crystal, symmetry, case, method, remark, result, observed
Hf5CN4 (110) surface, C2/m, 9.1 Å film, HSE, -, workfunction 3.42 eV, -
CuAl4 (10-11) surface, R-3m, 4.9 Å film, SevenNet-0 (machine-learned potential), -, specific surface energy 0.81 J m⁻², -
Ge2SeTe, R3m, -, HSE, -, theoretical smallest valence-to-conduction band gap at the same k-point 1.459 eV, -
HfRuPdGa, I-4m2, "(100) surface, 10.5 Å film", HSE, -, workfunction 4.13 eV, -
lithium zinc orthophosphate, I-4, "As on the P site, 1 in 5", r²SCAN, -, theoretical largest E_g near the Fermi energy 4.555 eV; theoretical energy separation between the highest filled and lowest empty states 4.555 eV, -
chromium(III) nitride, I4/m, -, r²SCAN, -, density of states within about 0.4 eV of the Fermi energy 0.692 states/eV per atom, -
Sc5RhIn4 (101) surface, P4/mmm, 12.5 Å film, DFT-LDA, doubtful, electron spin polarization in an energy window around E_F 1.51 %, -
LaY5AsP5, P1, -, r²SCAN, -, density of states within about 0.4 eV of the Fermi energy 0.085 states/eV per atom; LaY5As6–LaY5P6 mixing energy (C2/m endmembers as reference) 2.239 meV/atom, -
Zn3Al (110) surface, P4/mmm, 7.8 Å film, r²SCAN+D3(BJ), -, specific surface energy 1.33 J m⁻², -
BaPt2As2, I4/mmm, "neutral As antisite on the Pt site (4-fold site), 30-atom cell, from the pure elements", MACE-MPA-0 (machine-learned potential), -, E_f 0.57 eV, -
Sc2IrAl (110) surface, P4/mmm, 11.6 Å film, HSE, -, workfunction 4.11 eV, -
CaMgIn, I4/mmm, "neutral In vacancy, 30-atom cell", r²SCAN, -, density of states within about 0.4 eV of the Fermi energy 0.589 states/eV per atom, -
3R-silver gallate, -, "Zr on the Ga site, 1 in 7", HSE, -, theoretical largest E_g near the Fermi energy 1.853 eV; theoretical energy separation between the highest filled and lowest empty states 0.000 eV, "undoped AgGaO2 (3-layer polytype, R-3m): band gap = 2.5 eV (powder, diffuse reflectance)"
A15 V3Ir, -, -, HSE, -, density of states within about 0.4 eV of the Fermi energy 0.414 states/eV per atom, -
Hf3MoC3N, Amm2, -, WC, -, density of states within about 0.4 eV of the Fermi energy 0.328 states/eV per atom, -
Sc4Cu2ZnAl, R-3m, -, r²SCAN, -, theoretical bandgap 0.00 eV, -